DFT results

Task: estimate the PBEsol, quasi-harmonic to first order result for Zr2PN [P6_3/mmc].
Answer: PBEsol coefficient of linear thermal expansion (CLTE) at room temperature, averaged over the three axes 6.5 ppm/K, average αL (PBEsol, 300–1000 K) 7.5 ppm/K and GGA-PBEsol mean Grüneisen coefficient at room temperature 1.60

Task: estimate the r2SCAN+rVV10 result for AlNa3F6 [P-31c] (remark: without LO-TO splitting).
Answer: highest phonon wavenumber at q = 0 (without LO–TO splitting) 684 cm⁻¹
Measurements on AlNa3F6 (P21/c) find a highest zone-centre phonon of 608 cm⁻¹ (powder, 295 K, ATR infrared).

Q: What does DD-r2SCANH with spin-orbit coupling give for LiBrF2 [C2/m]?
A: The difference between the lowest direct and fundamental band gaps (E_dir − Eg) in DD-r2SCANH is 0.14 eV.

Q: What does r2SCAN give for MnPd3N [Pm-3m]?
A: The mean atomic volume is 14.0 A^3/atom.

Q: What does r2SCAN give for AuPd11Ac4 [I4/mmm]?
A: The mean atomic volume is 19.9 A^3/atom.

Q: What does an independent-particle absorption spectrum (r2SCAN, shifted to HSE06's gap) give for CaNH [R3m] (gap: HSE06, wavelength: 589, thickness: 500)?
A: The νd is 21.5.

Q: What does r2SCAN give for InTlLi2O4 [I-4m2]?
A: The ε∞ is 4.94, the lowest optical phonon frequency is 105 cm⁻¹, the frequency of the highest optical mode at the Γ point (LO–TO splitting included) is 621 cm⁻¹ and the ν(Li) for oscillation in unison with its own images is 270 cm⁻¹.

Task: estimate the PBEsol result for zinc-blende BeS [F-43m].
Answer: direction-averaged CLTE (PBEsol, full QHA, T = 300 K) 6.3 ppm/K and degree of compensation of positive thermal expansion by NTE modes at room temperature, calculated with PBEsol 2 %

Task: estimate the r2SCAN+rVV10 result for Bi10In13K4 [I-43m].
Answer: net spin moment 0.00 μB/atom

Q: What does HSE06 give for LaSrON [P4/mmm]?
A: The theoretical bandgap energy is 1.13 eV.

Task: estimate the PBEsol, harmonic result for rhombohedral K2Sn2O3 [R-3m] (element: K).
Answer: lowest Γ-point optical phonon frequency (PBEsol, negative if imaginary) -73 cm⁻¹, highest Γ-point phonon frequency without LO-TO splitting (PBEsol) 695 cm⁻¹, lowest cell-doubling zone-boundary phonon frequency from PBEsol (imaginary frequencies given as negative) -73 cm⁻¹, GGA-PBEsol frequency of the leading phonon instability (negative, 0 if absent) -73 cm⁻¹ and highest phonon frequency calculated with PBEsol 728 cm⁻¹

Q: What does DD-r2SCANH with spin-orbit coupling give for BiSbS2I2 [Pmn2_1]?
A: The theoretical bandgap energy is 1.85 eV.

Q: What does HSE06+D3 give for Bi3TeBr7 [P3]?
A: The formation energy per atom is -0.68 eV atom⁻¹.

Q: What does r2SCAN give for BiPbLa6 [Fm-3m]?
A: The density ρ is 7.94 g/cm^3, the atomization energy per atom is 4.14 eV atom⁻¹ and the total DOS at the Fermi energy is 1.31 per eV per atom.

Task: estimate the a fit to the RPA's screening (on r2SCAN's bands) result for Tl2TeO3 [P21/c].
Answer: screening parameter 1.24 Å⁻¹

Task: estimate the r2SCAN result for K2GeI6O18 [P3].
Answer: mean atomic volume 17.4 A^3/atom
When K2GeI6O18 (R-3) is measured, the volume is 15.11 Å³/atom (diffraction).